Zr3SeS2H3Cl3 [Cm] was studied in MACE-MPA-0+D3(BJ) (machine-learned potential), where its volume equals 18.2 Å³/atom.
Within HSE06, MgRhCu2 [No. 139] is found to have a volume of 13.6 Å³/atom.
Within PBEsol, BeCd4S5 [I-4] (at 2 GPa) is found to have a volume of 21.4 Å³/atom.
RuNO2F6 [No. 65] (at a pressure of 1.5 GPa) was studied in rVV10 (remark: doubtful: it relaxed to a cell whose proportions differ from the given one's by over 8%), where its volume equals 12.3 Å³/atom.
Pt6Te3Se [R3] was studied in MACE-MPA-0 (machine-learned potential), where its volume equals 20.9 Å³/atom.
V2IrC [R3m] (-0.5% uniaxial strain along [11-20]) was studied in r²SCAN, where its volume equals 11.4 Å³/atom.
ordered ZnSe0.125Te0.875 [No. 156] was studied in PET-OMat-S (machine-learned potential), where its volume equals 28.8 Å³/atom.
Within r²SCAN, AgHfZn4 [P6/mmm] is found to have a volume of 15.9 Å³/atom.
Within r2SCAN+D3(BJ), CdTiTeO6 [P312] is found to have a volume of 12.2 Å³/atom.
Within PBEsol, Au2InScSe3S [P1] is found to have a volume of 23.4 Å³/atom.
Experimentally, unstrained Ta (Im-3m) has a volume of 18.01 Å³/atom (diffraction). body-centered cubic Ta (biaxial ε_∥ = -1%, (111) plane) was studied in r²SCAN, where its volume equals 17.9 Å³/atom.
half-Heusler HfCoBi [F-43m] was studied in r2SCAN+rVV10, where its volume equals 19.2 Å³/atom.
Within PBEsol, ScPtNi2 [No. 123] (at a pressure of 10 GPa) is found to have a volume of 12.7 Å³/atom.
Within PBEsol, TaCu3 [No. 221] is found to have a volume of 13.3 Å³/atom.
LaY2LuO6 [P3m1] (-1% biaxial strain in the (0001) plane) was studied in HSE06, where its volume equals 13.9 Å³/atom.
Within LDA, InGa5Sb6 [P3m1] is found to have a volume of 28.8 Å³/atom.
Within rVV10, CaI2 [No. 166] is found to have a volume of 40.1 Å³/atom.
Ca2N2S [No. 15] was studied in HSE06, where its volume equals 18.1 Å³/atom.
In experiments on NbPt3 (P21/m), the volume is 15.35 Å³/atom (diffraction). Within BEEF-vdW, NbPt3 [No. 69] is found to have a volume of 16.1 Å³/atom.
ordered Cd0.6Mg0.4S0.2Te0.8 [No. 44] was studied in PET-OMAD-S (machine-learned potential), where its volume equals 31.8 Å³/atom.
KAu2PSe4 [I222] (at 6 GPa) was studied in SevenNet-l3i5 (machine-learned potential) (remark: doubtful: it relaxed to a cell whose proportions differ from the given one's by over 8%), where its volume equals 23.2 Å³/atom.
Within r²SCAN, ordered Hg0.5Zn0.5Se [No. 156] is found to have a volume of 26.0 Å³/atom.
Within PBEsol, CsLiCdO2 [No. 156] is found to have a volume of 16.5 Å³/atom.
As measured, LiSH (Ama2) has a volume of 15.90 Å³/atom (diffraction). LiSH [No. 40] was studied in r2SCAN+rVV10, where its volume equals 15.4 Å³/atom.
ordered BaMg0.5Cd1.5Ge2 [No. 21] (biaxial ε_∥ = -1%, (001) plane) was studied in PET-OMAD-S (machine-learned potential), where its volume equals 23.9 Å³/atom.
La2Mn2O3Te2 [No. 139] was studied in Hartree-Fock, where its volume equals 22.5 Å³/atom.
MnFe2Co3 [P2/m] was studied in MEAM (force field), where its volume equals 11.5 Å³/atom.
Within PBE0-1/3, AgCuGa2Se4 [I-4] (at 4 GPa) is found to have a volume of 22.1 Å³/atom.
Within r2SCAN+SOC, Ge3SnS2Se2 [Cmmm] is found to have a volume of 22.2 Å³/atom.
RuPt [No. 187] was studied in PET-OMat-S (machine-learned potential), where its volume equals 14.7 Å³/atom.
Within r²SCAN, Ba2TlVO6 [No. 225] is found to have a volume of 14.0 Å³/atom.
Within r2SCAN+D4, RbMgTlF4 [No. 107] (biaxial ε_∥ = -1.2%, (001) plane) is found to have a volume of 15.9 Å³/atom.